According to DFT (PBEsol), a neutral vanadium-on-Ta antisite defect (site 3 of 5) in Ta5VC3 (P3m1) (36-atom cell, from the pure elements) has a defect formation enthalpy ΔHf of 0.42 eV.

According to r2SCAN meta-GGA, FrAgSnCl6 (P312) has a cell volume per atom of 35.6 Å³/atom.

According to r2SCAN meta-GGA, a MnCu3Al6(11-20) slab (P3m1) (8.2 Å film) has an average DOS within approximately ±0.2 eV of the Fermi level of 0.345 states/eV per atom and a maximum atom-resolved spin moment of 3.761 Bohr magnetons.

At the r²SCAN+rVV10 level, the (0001) surface plane of low quartz (silicon(IV) oxide) (7.3 Å film) shows a calculated band gap Eg of 4.28 eV. Experiment gives bulk SiO2 (quartz, P3121) a band gap of 9.0 eV (approximate).

According to MACE-MPA-0 (machine-learned potential), BaMgSi (Pnma) has a cell volume per atom of 28.1 Å³/atom. Experimentally, BaMgSi (P4/nmm) has a volume of 27.88 Å³/atom (diffraction).

According to HSE06 hybrid DFT, a CaMgGa3(100) slab (I-4m2) (8.5 Å film) (remark: doubtful: it includes the strain energy of another functional's geometry) has a specific surface energy of 0.89 J m⁻².

At the DFT (PBEsol) level, the (11-20) surface of LaTlSeTe (R3m) (4.5 Å film) shows a conduction band minimum below the vacuum level of 2.74 eV.

According to PBEsol+DMFT, ordered Hf0.75Ti0.25N (C2/m) has a largest persistent d-electron local moment in the paramagnet of 0.179 Bohr magnetons and a largest unscreened (instantaneous) d-shell local moment of 1.471 Bohr magnetons.

According to HSE06 hybrid DFT, a Mo atom occupying a Ti lattice site (site 1 of 2) in Ti3C2O (C2/m) (1 in 18) has an energy of substitution of 2.29 eV.

According to EAM (force field), Fe2PtNi5 (Pbam) has an elastic-constant Debye temperature TD of 359.9 K.

At the DFT (PBEsol) level, Co2MgAl (I4/mmm) shows an average DOS within approximately ±0.4 eV of the Fermi level of 1.114 states/eV per atom, a Hill-averaged shear modulus GH of 97.01 GPa, a Hill Young's modulus EH of 239.1 GPa, a Poisson's ratio (Hill) of 0.232, a longitudinal sound speed in the polycrystalline material of 6.918 km s⁻¹ and a speed of sound (shear waves, polycrystal) of 4.085 km s⁻¹.

At the DFT (PBEsol) level, SnPtS2Te2 (Imm2) shows an enthalpy of formation of -0.29 eV atom⁻¹.

According to mTASK, a neutral native Ag interstitial in Ca2Pd3AgAs4 (P-4m2) (40-atom cell) has an average DOS within approximately ±0.4 eV of the Fermi level of 0.304 states/eV per atom.

At the OFR2 level, the (100) surface of In3Al2PAs4 (Imm2) (4.1 Å film) shows a conduction band minimum below the vacuum level of 3.51 eV.

According to PET-OMat-S (machine-learned potential), a SrPdNiGa5(010) slab (Imm2) (14.2 Å film) has a specific surface energy of 0.83 J m⁻².

At the HSE06 hybrid DFT level, LaOs2Cu2C (P4/mmm) shows a cell volume per atom of 15.4 Å³/atom.

According to r2SCAN meta-GGA, a neutral F vacancy (4-fold site) in KGeF3 (P21/m) (30-atom cell) has a net spin magnetisation per cell of 0.999 Bohr magnetons and a maximum atom-resolved spin moment of 0.276 Bohr magnetons.

At the HSE12 level, a Cd atom occupying a Mo lattice site in scheelite-type strontium molybdate(VI) (I41/a) (1 in 4) shows a calculated energy gap between occupied and unoccupied states of 3.823 eV, a net spin magnetisation per cell of 4 Bohr magnetons and a maximum atom-resolved spin moment of 0.746 Bohr magnetons.

According to HSE06 hybrid DFT, a (110) film of Hf3SiN (about 10 Å thick (on the ordered crystal's own axes), with Ti for the outermost Hf) has a calculated band gap Eg of 0.00 eV.

According to r2SCAN meta-GGA, the (100) surface of ScRhPtIn (I-4m2) (6.4 Å film) has an average distance from each atom to its closest neighbor of 2.684 Å, a separation of the film's two opposite outermost atomic planes of 5.000 Å and a closest atom–atom distance of 2.544 Å.

According to rVV10, a neutral vacancy on the Be sublattice in ordered BeCl1.5I0.5 (Cm) (36-atom cell, from the pure elements) has a defect formation enthalpy ΔHf of 4.08 eV.

At the mBEEF level, a CaMnAsH(100) slab (P4/nmm) (5.7 Å film) shows an electron work function of 3.17 eV.

At the PET-MAD-S 1.6 (machine-learned potential) level, CuAu5Sn4 (I4) shows an elastic tensor component C44 of 10.47 GPa, a Poisson's ratio (Hill) of 0.435, a longitudinal sound speed in the polycrystalline material of 2.832 km s⁻¹, a speed of sound (shear waves, polycrystal) of 0.960 km s⁻¹ and an elastic-constant Debye temperature TD of 118.0 K.

At the BEEF-vdW level, a Zr2NiAsP(11-20) slab (P63/mmc) (5.7 Å film) (remark: doubtful: it includes the strain energy of another functional's geometry) shows a specific surface energy of 1.75 J m⁻².

At the PET-MAD-S 1.6 (machine-learned potential) level, Pd6Au5Ag (P2/m) shows a lowest Γ-point phonon frequency excluding acoustic modes (imaginary reported as negative) of 60.91 1/cm.

According to r2SCAN meta-GGA, an orthorhombic calcium titanium trioxide(001) slab (Pnma) (5.3 Å film) has a specific surface energy of 1.09 J m⁻².

According to optB88-vdW, a Pb atom occupying a Hf lattice site (6-fold site) in Hf3Si2 (P4/mbm) (1 in 18) has an average DOS within approximately ±0.4 eV of the Fermi level of 0.604 states/eV per atom.

According to HSE06 hybrid DFT, a neutral Se vacancy (3-fold site) in Co4AgSe8 (I-4m2) (26-atom cell, from the pure elements) (remark: doubtful: it includes the strain energy of another functional's geometry) has a defect formation enthalpy ΔHf of 1.47 eV.

According to rSCAN, a neutral Mg-on-Si antisite defect in dimagnesium silicide (Mg2Si) (P4/nmm) (24-atom cell) (remark: doubtful) has an average DOS within approximately ±0.4 eV of the Fermi level of 0.296 states/eV per atom.

According to r²SCAN+D4, Bi substituting for S (site 2 of 2) in SiS2 (P21/c) (1 in 24) has a net spin magnetisation per cell of 1 Bohr magnetons and a maximum atom-resolved spin moment of 0.324 Bohr magnetons.

At the r²SCAN+SOC level, an Ag2Te3(001) slab (Immm) (9.9 Å film) (remark: doubtful) shows an electron work function of 5.05 eV.

At the MS2 level, Mo2Mn2CrFe (C2/m) shows an average DOS within approximately ±0.4 eV of the Fermi level of 1.183 states/eV per atom.